Simulation summary

| formula | system | measured | functional | remark | mean clamped-ion dielectric constant | directionally averaged lattice thermal conductivity κL at room temperature [W/m·K] | 300 K lattice thermal conductivity (LTC) transverse to the c axis [W/m·K] | lattice thermal conductivity in the c direction at room temperature [W/m·K] | isotopically pure lattice thermal conductivity κ_pure at room temperature, averaged over x, y and z [W/m·K] | n∞ (orientational average) |
|---|---|---|---|---|---|---|---|---|---|---|
| hexagonal CdSe | +0.75% [11-20] uniaxial strain | unstrained CdSe (P63mc): electronic permittivity = 6.2, thermal conductivity = 7.498 W/(m K) (295 K, photopyroelectric diffusivity and effusivity); unstrained CdSe (hexagonal, P63mc): thermal conductivity = 6.9 W/(m K) (single crystal, along c); unstrained CdSe (hexagonal, point group 6mm, P63mc): thermal conductivity = 6.2 W/(m K) (single crystal, in the basal plane, 293 K); unstrained CdSe (wurtzite, P63mc): refractive index = 2.57 (single crystal) | r2SCAN | doubtful | 6.406 | 7.895 | 7.808 | 8.069 | 8.081 | 2.531 |